PET-OMat-S (machine-learned potential) predicts that rhombohedral Hf2ZrCN (R3m, rhombohedral) has a bulk modulus B0 of 171 GPa.

PET-OMAD-S+D3(BJ) (machine-learned potential) predicts that a 2D slab of rhombohedral BiSbTe3 (R3m, rhombohedral) (3 layers thick) has a cleavage energy Ecl of 0.8 J/m².

DFT-PBE gives the (001) surface of KF (Fm-3m) (8.1 Å film) an average nearest-neighbour interatomic distance of 2.690 Å, a distance between the top and bottom atomic planes of the slab of 5.399 Å and a shortest interatomic distance of 2.682 Å.

DFT (LDA) gives Sb substituting for Se in VSe2 (P-3m1) (under +1.5% of biaxial strain in the (0001) plane, 1 in 16) (remark: doubtful) a net magnetic moment of the simulation cell (spin only) of 1.646 Bohr magnetons.

WC gives the (110) surface of NbTaMo2 (Fm-3m) (9.0 Å film) a calculated band-gap energy of 0.0 eV.

vdW-DF-C09 predicts that a rock-salt potassium hydride(110) slab (film thickness 15.9 Å) has an E_surf of 0.4 J/m².

rSCAN predicts that Mn incorporated on the Fe sublattice (MnFe) in C16 Zr2Fe (x_Mn = 25%) has a DOS within ~0.4 eV of EF of 1.051 states/eV per atom.

In experiments on La2O3 (P-3m1), the formation enthalpy is -1793.7 kJ/mol (A-type, 298 K). PBE+D3 predicts that hexagonal lanthanum sesquioxide (P-3m1, trigonal) has an E_f of -3.4 eV/atom.

r2SCAN+D3(BJ) predicts that ThTe3 (P21/m) has an E_f of -1.2 eV/atom.

MACE-MPA-0+D3(BJ) (machine-learned potential) gives Sn2S3Se (Pmc21) an E_f of -0.5 eV/atom.

WC predicts that N incorporated on the Si sublattice (NSi) in hexagonal tungsten silicide (P6222, hexagonal) (x_N = 16.7%) has a calculated energy gap between occupied and unoccupied states of 0.000 eV.

DFT-PBEsol predicts that Ca2NI (R-3m) has a volume per atom of 22 A^3/atom.

LAK gives rhombohedral MnBi2Te4 (R-3m, rhombohedral) (remark: doubtful: it includes the strain energy of another functional's geometry) an E_f of -0.2 eV/atom.

RPBE predicts that a (111)-cut slab of cobalt metal (Co) (thickness ≈ 8 Å, Au substituted for the outermost Co) has a calculated band-gap energy of 0.0 eV.

PBE0@PBE predicts that BiAgSeTe (R3m) has a calculated widest DOS gap near the Fermi level EF of 1.424 eV and a calculated energy gap between occupied and unoccupied states of 1.424 eV.

DFT-PBE predicts that the (11-20) surface of Hg2PBr (R3m) (8.6 Å film) (remark: doubtful: it includes the strain energy of another functional's geometry) has an E_surf of 0.0 J/m².

DFT-PBEsol gives Hf substituting for Ti in B11 TiAg (P4/nmm) (25% Hf) a lattice parameter a of 2.925 Å, a unit-cell parameter c of 8.048 Å, an average bond length at the dopant site (12 nearest neighbors) of 2.906 Å and a ΔV/V (per-atom volumes) of 3.823 %.

DFT-PBEsol predicts that the (100) surface of Pb2SSe (P4/nmm) (8.6 Å film) has a valence band maximum below the vacuum level of 4.6 eV.

SevenNet-0 (machine-learned potential) gives an orthorhombic caesium lead bromide(010) slab (film thickness 6.8 Å) an E_surf of 0.1 J/m².

DFT (r2SCAN) gives a 2D slab of Bi3SbSeTe5 a lattice parameter a of 4.338 Å, a lattice constant b of 7.520 Å and a vertical height h between the lowest and highest atoms of 7.583 Å.

DFT (LDA) predicts that a hexagonal Mn3Ir(0001) slab (P63/mmc, hexagonal) (film thickness 8.0 Å) (remark: doubtful) has a work function of 5.0 eV.

When GaSe (P63mc) is measured, the band gap is 3.5 eV (film, 1 layer, 77 K, scanning tunnelling spectroscopy). PBE0@PBE gives δ-gallium monoselenide a calculated minimum direct band gap of 2.159 eV.

In the lab, SiC (R3m) shows a volume of 10.36 Å³/atom (diffraction). GFN1-xTB (tight binding) gives SiC (P-6m2) a volume per atom of 12 A^3/atom.

PET-MAD-S 1.6 (machine-learned potential) gives tetragonal TiMoN (I-4m2, tetragonal) a volume per atom of 12 A^3/atom.

rev-vdW-DF2 predicts that a 2D slab of 2H-tungsten(IV) telluride (4 layers thick) has a calculated minimum direct band gap of 1.029 eV.

DFT-PBE predicts that a 2D slab of ordered HfTe1.5S1.5 (remark: doubtful) has a work function of 4.7 eV.

As measured, bulk Mg2Ge (antifluorite, Fm-3m) has a smallest direct gap of 1.64 eV (E0 transition at k = 0, tentative assignment, electroreflectance). PW91 predicts that an antifluorite dimagnesium germanide(111) slab (film thickness 3.7 Å) has a calculated minimum direct band gap of 0.605 eV.

PET-OMat-S+D3(BJ) (machine-learned potential) predicts that rhombohedral InGa4As4Sb (R3m, rhombohedral) has an E_f of -0.2 eV/atom.

rVV10 predicts that Pt incorporated on the Ru sublattice (PtRu) in orthorhombic ordered RuCl1.5Br1.5 (Amm2, orthorhombic) (on 1 of 8 sublattice sites) has a lattice parameter a of 5.882 Å, a lattice constant b of 10.84 Å, a unit-cell parameter c of 6.255 Å, an average bond length at the dopant site (6 nearest neighbors) of 2.490 Å and a ΔV/V (per-atom volumes) of 1.264 %.

Experiment gives bulk BAs (F-43m) a smallest direct gap of 4.12 eV (298 K, ellipsometry). DFT-PBEsol predicts that a c-boron monoarsenide(110) slab (film thickness 21.9 Å) has a calculated minimum direct band gap of 1.399 eV.

DFT (LDA) predicts that neutral Te on the Cd site (TeCd) in rhombohedral PbCdTe2 (R-3m, rhombohedral) (supercell size: 28 atoms) has a DOS within ~0.4 eV of EF of 0.274 states/eV per atom.

DFT-PBEsol gives a tetragonal PdNiGe(100) slab (P4/nmm, tetragonal) (film thickness 7.2 Å) a work function of 4.7 eV.